DFT results

## MnIr2Co [I-4m2], (100) surface, 7.3 Å film
LDA results
magnetic moment: 0.72 μB per atom

## Ba<sub>2</sub>LaTaO<sub>6</sub> [R-3, rhombohedral], Zr<sub>La</sub> defect, substituted fraction x = 1/4
OFR2 results
computed maximum gap around the Fermi energy: 3.188 eV
computed HOMO-LUMO gap: 0.000 eV

## α-PbO2-type GeO<sub>2</sub>, Ta<sub>Ge</sub> defect, 6.25% Ta-doped
optB88-vdW results
computed maximum gap around the Fermi energy: 2.008 eV
computed HOMO-LUMO gap: 0.000 eV
measured: undoped GeO2 (rutile, P42/mnm): band gap = 4.68 eV (10 K, optical absorption)

## TaMoS<sub>4</sub> [R3m, rhombohedral], v<sub>S</sub>[0] defect (site 4 of 4), 24-atom host supercell
MS0 results
density of states within about 0.4 eV of the Fermi energy: 0.418 states/eV per atom